Simulation summary

Task: estimate the r2SCAN+rVV10 result for hexagonal HfSn4Ta3S8 [P63/mmc].
Answer: V/N 21.1 Å^3/atom

Q: What does r2SCAN+rVV10 give for trigonal Al2SbTe [P-3m1]?
A: The V/N is 30.5 Å^3/atom.

Task: estimate the r2SCAN+rVV10 result for Ga3WMo3Se11 [P321].
Answer: V/N 22.6 Å^3/atom

Task: estimate the PBEsol result for orthorhombic Pd2Cu2H3 [Cmmm].
Answer: V/N 8.6 Å^3/atom

Q: What does r2SCAN give for Li2WMo3N6 [P63/mcm]?
A: The V/N is 9.4 Å^3/atom.

Q: What does HSE06 give for rhombohedral MgZnSc3SbS8 [R3m]?
A: The V/N is 21.8 Å^3/atom.

Task: estimate the r2SCAN+U result for orthorhombic MgNiPd2O6 [Cmmm].
Answer: V/N 10.4 Å^3/atom

Task: estimate the r2SCAN+rVV10 result for monoclinic PbBiHfO4Cl [P21/c].
Answer: V/N 16.3 Å^3/atom

Task: estimate the r2SCAN+rVV10 result for orthorhombic GeTe [Pnma].
Answer: V/N 28.3 Å^3/atom
Experiment gives GeTe (Fm-3m) a volume of 27.16 Å³/atom (diffraction).

Q: What does r2SCAN+rVV10 give for Ag3Au2Sb [P4/mmm]?
A: The V/N is 18.8 Å^3/atom.

Task: estimate the r2SCAN result for trigonal DyAl2C2 [P-3m1].
Answer: V/N 12.7 Å^3/atom

Task: estimate the r2SCAN result for tetragonal PrHg6 [P4/mmm].
Answer: V/N 26.1 Å^3/atom

Task: estimate the r2SCAN+rVV10 result for tetragonal FeTe [I-4m2].
Answer: V/N 27.6 Å^3/atom
Experimentally, FeTe (P63/mmc) has a volume of 17.67 Å³/atom (diffraction).

Q: What does r2SCAN+U give for Ba3NiO4 [P42/mmc]?
A: The V/N is 17.7 Å^3/atom.

Q: What does r2SCAN+U give for monoclinic V2W3O14 [P2/c]?
A: The V/N is 13.7 Å^3/atom.

Task: estimate the r2SCAN+rVV10 result for InGe2SbTe6 [R3].
Answer: V/N 32.1 Å^3/atom